Computed values

Q: What does HSE06 hybrid DFT give for a neutral S-on-Se antisite (site 2 of 2) in Pb7S3Se4 (space group C2/m) (42-atom cell)?
A: The average nearest-neighbor outward relaxation at the defect site is -0.059 Å and the largest displacement of a host atom is 0.060 Å.

Q: What does HSEsol give for GaAgPdPt (space group P4mm, no. 99)?
A: The density of states N(E) averaged over approximately E_F ± 0.4 eV is 0.198 states/eV per atom.

Experiment gives ZrN (Fm-3m) a work function of 3.9 eV.
Task: estimate the DFT-LDA result for rocksalt ZrN (001) (6.8 Å thin film).
Answer: workfunction 2.48 eV

Q: What does DFT (PBEsol) give for a (110)-cut slab of MoV2Ti (~9 Å thick)?
A: The workfunction is 4.58 eV.

Task: estimate the HSEsol result for GaAuNi2 (100) (space group Pmma, no. 51) (8.9 Å thin film).
Answer: workfunction 4.33 eV

Q: What does DFT (PBEsol) give for Sc5RhIn4 (space group P4/mmm) (remark: doubtful)?
A: The density of states N(E) averaged over approximately E_F ± 0.2 eV is 0.602 states/eV per atom and the near-E_F spin polarization is 7.86 %.

Task: estimate the N12 result for a neutral Sc vacancy (V_Sc) in FeScBa2O6 (space group Fm-3m, no. 225) (supercell size: 40 atoms, reference: pure elements) (remark: not the ground state; doubtful: it includes the strain energy of another functional's geometry).
Answer: defect formation energy 10.90 eV

In experiments on CdCsCl3 (Pm-3m), a = 5.2 Å (diffraction).
Q: What does r2SCAN meta-GGA give for cubic CdCsCl3 (space group Pm-3m, no. 221)?
A: The unit-cell parameter a is 5.258 Å.

Q: What does r2SCAN meta-GGA give for a 2D form of Nb2PdS2Se4 (space group C2/m, no. 12) (layer number N = 1) (remark: doubtful: it includes the strain energy of another functional's geometry)?
A: The formation energy is -0.85 eV/atom.

Task: estimate the DFT (PBEsol) result for Ni3Fe (space group P63/mmc).
Answer: formation energy -0.07 eV/atom

Q: What does HSE06 hybrid DFT give for Cs2ThI6 (space group P-3m1)?
A: The calculated direct gap E_g,dir is 4.068 eV and the hole conductivity effective mass (directional harmonic mean) is 1.155 m_0.

Task: estimate the MS1 result for Bi5Sb3S12 (space group Pm, no. 6) (remark: doubtful: it includes the strain energy of another functional's geometry).
Answer: formation energy -0.25 eV/atom

Task: estimate the HISS result for AlMn2Si (110) (space group P4/mmm, no. 123) (8.1 Å thin film).
Answer: magnetic moment per atom 1.74 μ_B/atom

Q: What does HSE12s give for Mo2Ta4ZrHfC6 (space group Pm, no. 6)?
A: The density of states N(E) averaged over approximately E_F ± 0.4 eV is 0.181 states/eV per atom.

Task: estimate the BLYP result for a substitutional Ir impurity at the Mg site (Ir_Mg) in akimotoite (MgSiO3) (1 out of 14) (remark: doubtful: it includes the strain energy of another functional's geometry).
Answer: substitutional energy 8.30 eV

Task: estimate the HISS result for a neutral Ag vacancy (V_Ag) (site 3 of 3) in Ga4Zn2Ag5 (space group P-1, no. 2) (33-site supercell).
Answer: density of states N(E) averaged over approximately E_F ± 0.4 eV 0.226 states/eV per atom